Computed values

cubic Li₃Ga [Fm3̄m] ([111] axis strained uniaxially by +1%) was studied in MACE-MPA-0 (machine-learned potential), where its atomic volume equals 16.4 Å³ per atom.

Within GFN1-xTB (tight binding), Sn2GeSi5 [Cmm2] is found to have an atomic volume of 23.6 Å³ per atom.

hexagonal IrRhCu₆ [P6̄m2] (under an applied pressure of 4 GPa) was studied in LDA, where its atomic volume equals 11.5 Å³ per atom.

BaSr2Sn3O9 [P4/mmm] (+1.6% biaxial strain in the (001) plane) was studied in PET-OMAD-S+D3(BJ) (machine-learned potential), where its atomic volume equals 13.7 Å³ per atom.

rhombohedral ordered RuSn₀.₂₅Si₀.₇₅ [R3] was studied in RPBE, where its atomic volume equals 14.7 Å³ per atom.

Within LDA, orthorhombic Zn₆S₃SeTe₂ [Pmm2] is found to have an atomic volume of 21.9 Å³ per atom.

Within GGA-PBEsol, trigonal Ti₃Ta₅C₄ [P3m1] ([0001] axis strained uniaxially by -1.5%) is found to have an atomic volume of 13.0 Å³ per atom.

Within GGA-PBE, monoclinic HfNbIr₂O₈ [C2/m] ([001] axis strained uniaxially by -1%) is found to have an atomic volume of 11.7 Å³ per atom.

Within PET-OMAD-S (machine-learned potential), MgZnTe2 [R-3m] is found to have an atomic volume of 24.3 Å³ per atom.

Within Stillinger-Weber (force field), trigonal ordered Cd₀.₅Zn₀.₅Se [P3m1] (under an applied pressure of 4 GPa) is found to have an atomic volume of 23.6 Å³ per atom.

Si-II (biaxially strained by -1% in the (001) plane) was studied in PET-OMAD-S (machine-learned potential), where its atomic volume equals 14.9 Å³ per atom. Experiment gives unstrained Si (Fd-3m) a volume of 20.02 Å³/atom (300 K, diffraction).

orthorhombic ordered Ge₀.₅Si₀.₅O₂ [Cmmm] (biaxially strained by +0.5% in the (100) plane) was studied in GGA-PBE, where its atomic volume equals 8.9 Å³ per atom.

B2 MgSc was studied in r²SCAN, where its atomic volume equals 23.3 Å³ per atom.

Within GGA-PBE, trigonal Ga₂BAs₃ [P3m1] (biaxially strained by +3.6% in the (101̄0) plane) is found to have an atomic volume of 21.7 Å³ per atom.

Within GGA-PBE, Zr3Fe4Sb2 [P-62m] (+3% uniaxial strain along [11-20]) is found to have an atomic volume of 17.3 Å³ per atom.

Within PBE+D3, tetragonal NaPb [P4/mmm] is found to have an atomic volume of 27.6 Å³ per atom. Experimentally, NaPb (I41/acd) has a volume of 31.04 Å³/atom (diffraction).

Within PET-OMAD-S (machine-learned potential), YAlN2 [R-3m] is found to have an atomic volume of 11.2 Å³ per atom.

hexagonal VNbN₂ [P6̄m2] (biaxially strained by +2% in the (112̄0) plane) was studied in GGA-PBE, where its atomic volume equals 10.0 Å³ per atom.

Within PET-MAD-S 1.6 (machine-learned potential), rocksalt ZrC [Fm3̄m] (under an applied pressure of 5 GPa) is found to have an atomic volume of 12.9 Å³ per atom. Measurements on ZrC (Fm-3m) at ambient pressure find a volume of 12.98 Å³/atom (298 K, diffraction).

Bi2TiAlO6 [I4/m] (at 12 GPa) was studied in LDA, where its atomic volume equals 10.5 Å³ per atom.

monoclinic Co₇Cu [C2/m] ([001] axis strained uniaxially by -1%) was studied in MACE-MPA-0 (machine-learned potential), where its atomic volume equals 11.0 Å³ per atom.

Within SCAN, cubic perovskite CsCdF₃ [Pm3̄m] is found to have an atomic volume of 17.9 Å³ per atom.

Within GGA-PBEsol, orthorhombic Cr₂ZrTiN₄ [Pmm2] ([010] axis strained uniaxially by +1.5%) is found to have an atomic volume of 9.7 Å³ per atom.

Within rev-vdW-DF2, CdMgS2 [P-6m2] is found to have an atomic volume of 26.6 Å³ per atom.

rhombohedral CoCuSi₄ [R3̄m] (under an applied pressure of 8 GPa) was studied in PET-OMAD-S (machine-learned potential), where its atomic volume equals 12.7 Å³ per atom.

trigonal Mg₃As₂ was studied in GGA-PBEsol, where its atomic volume equals 21.0 Å³ per atom. Measurements on Mg3As2 (Pn-3m) find a volume of 22.70 Å³/atom (diffraction).

WC-type WN (biaxially strained by +1.5% in the (0001) plane) was studied in PET-MAD-S 1.6 (machine-learned potential), where its atomic volume equals 10.3 Å³ per atom. Experimentally, unstrained WN (P-6m2) has a volume of 10.23 Å³/atom (diffraction).

tetragonal Cd₃In [I4/mmm] (under an applied pressure of 8 GPa) was studied in PET-MAD-S 1.6 (machine-learned potential), where its atomic volume equals 19.9 Å³ per atom.

Within GGA-PBEsol, CsCl-type RuSi [Pm-3m] (at 12 GPa) is found to have an atomic volume of 11.9 Å³ per atom.

GaN was studied in LDA, where its atomic volume equals 11.1 Å³ per atom. Experiment gives it a volume of 11.52 Å³/atom (diffraction).

Within PET-OMat-S (machine-learned potential), tetragonal perovskite SrHfO₃ ([100] axis strained uniaxially by +2.25%) is found to have an atomic volume of 14.1 Å³ per atom.

Within PBE+D3(BJ), rhombohedral GaVGe₂ [R3m] (under an applied pressure of 1 GPa) is found to have an atomic volume of 16.1 Å³ per atom.